Formula  Symmetry  Case  Theory  Remark  Theoretical bandgap energy [eV]  experiment
W3MoSe8  Imm2, #44  -4.5% biaxial strain parallel to (010), zero out-of-plane strain  PBE+D3(BJ)  -  0.7  -
Pb2CGe  P-4m2  +2.25% shear strain between [001] and [100]  r²SCAN  -  0.0  -
TiO2  I41/amd  on the lattice of HfO2  GW (G0W0@PBE)  -  3.0  unstrained TiO2 (phase not stated): band gap 3.2 eV (bulk)
GeSSe  -  two-dimensional (2D) nanosheet  HSEsol  doubtful: the step to a band edge, which was taken from another method's bands, may not hold here  0.6  -
CdZn3S4  P3m1, #156  +2.4% uniaxial strain parallel to [1-100]  HSE06@PBE  -  2.6  Cd0.25Zn0.75S (alloy, P63mc): band gap 3.2 eV (film, optical absorption)
Ge3Si  P-4m2, #115  -  HSE06@PBE  -  0.9  -
Cu2CN2  I4/mmm, #139  under biaxial strain of -2.25% in the (100) plane  GW (G0W0@PBE)  -  1.0  -
SnO2  P42/nmc, #137  same cell size and shape as ZrO2  LDA  -  0.9  SnO2 (P42/mnm): band gap 3.6 eV (n-type)
AlB2P2Sb  P3m1, #156  under 10 GPa pressure  GLLB-SC  -  0.4  -
Lu2AsBi  R-3m, #166  -  PBE+D3  -  0.0  -
GeC  P3m1, #156  under biaxial strain of -1.5% in the (0001) plane  PBEsol0  -  3.5  -
YSc4InN6  Cm  -4.5% uniaxial strain along [010]  HSE  -  1.6  -
AlTaO4  I-4m2, #119  -  GW (G0W0@PBEsol)  -  4.1  -
NbWS2Se2  P3m1  -2.4% biaxial strain in the (0001) plane  PBE+D3(BJ)  -  0.0  -
Gd3La3Ga2O10  Fmm2  -  HSE  -  1.4  -
Na2TaNbO6  P4/mmm  +3.38% shear strain between [001] and [100]  GGA-PBEsol  -  1.6  -
La2HgPbSi2  Imm2  +0.75% uniaxial strain along [100]  GGA-PBE  -  0.0  -
TlH  Fm-3m  -  GGA-PBEsol  -  0.0  -
h-BN  P63/mmc  -  optB88-vdW  -  3.5  optical gap 5.96 eV (deep-UV photoluminescence)
PtSe2  -  sheet, +0.5% uniaxial strain in its plane, at right angles to a shortest lattice vector  HSEsol  -  1.9  -
Ge2SiN4  Cc, #9  applied [010]–[001] shear of +1.12%  HSE06@PBE  -  4.1  -
GaAl2N3  P3m1, #156  under biaxial strain of -0.5% in the (0001) plane  GGA-PBE  -  2.8  GaAl2N3 (alloy, P63mc): band gap 4.87 eV (film, optical transmittance and reflectance)
CoNi2Si6  I4/mmm, #139  under biaxial strain of +1% in the (110) plane  GGA-PBE  -  0.0  -
Li3GaAs2Mo2O14  P-1, #2  -  r2SCAN0  -  5.4  -
InGaAl2Sb4  Cm, #8  -  GGA-PBE  -  0.2  -
CsRbPb2I6  P4/mmm, #123  -  PBE+D3(BJ)  -  1.2  -
MnBi2Te4  -  two-dimensional (2D) nanosheet  HSE  -  1.5  -
rhombohedral Al4C3  -  under biaxial strain of -1.5% in the (0001) plane  LDA  -  1.3  unstrained Al4C3 (R-3m): band gap 2.3 eV (single crystal, optical absorption)
W3Mo2CrN6  C2/m, #12  under biaxial strain of +1.2% in the (001) plane  GGA-PBE  -  0.0  -
TiAl  Cmcm, #63  same cell size and shape as HfAl  GGA-PBE  -  0.0  unstrained TiAl (phase not stated): band gap 0 eV (metallic, no gap)
NaCl-type NaH  -  +1.2% uniaxial strain parallel to [001]  LDA  -  3.4  -
SnSi5  P21/m, #11  -  HSE03  -  0.6  -